{"compound": "layered monoclinic GeS2", "method": "LDA", "V/N [Å³/atom]": 23.7, "measured": "volume 25.78 Å³/atom (diffraction)"}
{"compound": "trigonal PbSnSeTe", "space_group": "P3m1, #156", "method": "LDA", "V/N [Å³/atom]": 34.2}
{"compound": "monoclinic Pt2Sn3", "space_group": "P21/m, #11", "method": "PBEsol", "V/N [Å³/atom]": 22.3, "measured": "Pt2Sn3 (P63/mmc): volume 21.08 Å³/atom (diffraction)"}
{"compound": "orthorhombic Mg2GaSbN4", "space_group": "Pmn21, #31", "method": "BEEF-vdW", "V/N [Å³/atom]": 13.3}
{"compound": "Li2ScMnSe4", "space_group": "P2/m", "method": "PBEsol", "V/N [Å³/atom]": 19.0}
{"compound": "rhombohedral RuZrNbN2", "space_group": "R3m, #160", "method": "PBEsol", "V/N [Å³/atom]": 12.2}
{"compound": "1T-HfSe2", "space_group": "P-3m1", "method": "HSE06+D3", "V/N [Å³/atom]": 25.5}
{"compound": "trigonal NaLuTe2", "space_group": "P3m1, #156", "system": "P3m1 ordering, 25% unlike pairs", "method": "r²SCAN", "V/N [Å³/atom]": 30.3}
{"compound": "monoclinic C4H10F4GeS2", "space_group": "P21/c, #14", "method": "LDA", "V/N [Å³/atom]": 9.2, "measured": "volume 10.28 Å³/atom (120 K, diffraction)"}
{"compound": "monoclinic Bi7PS12", "space_group": "Pm, #6", "method": "HSE06+D3", "V/N [Å³/atom]": 24.7}
{"compound": "tetragonal PbSnO3", "space_group": "I4/m, #87", "system": "external pressure of 5 GPa", "method": "PBEsol", "V/N [Å³/atom]": 15.0, "measured": "PbSnO3 (Fd-3m) at ambient pressure: volume 15.39 Å³/atom (diffraction)"}
{"compound": "Zr5Al2B3", "space_group": "R-3m", "method": "PBEsol", "V/N [Å³/atom]": 17.4}
{"compound": "TiWCo9Cu", "space_group": "R3m", "method": "EAM (force field)", "V/N [Å³/atom]": 12.1}
{"compound": "orthorhombic GaAsO4", "space_group": "C2221, #20", "method": "LDA", "V/N [Å³/atom]": 13.6, "measured": "GaAsO4 (P3121): volume 13.63 Å³/atom (293 K, diffraction)"}
{"compound": "Mg2Cd5STe6", "space_group": "Cm", "system": "-2% uniaxial strain along [010]", "method": "PET-OMAD-S (machine-learned potential)", "V/N [Å³/atom]": 32.1}
{"compound": "rhombohedral Hf3In2", "space_group": "R-3m, #166", "system": "external pressure of 1 GPa", "method": "SevenNet-0 (machine-learned potential)", "V/N [Å³/atom]": 21.9}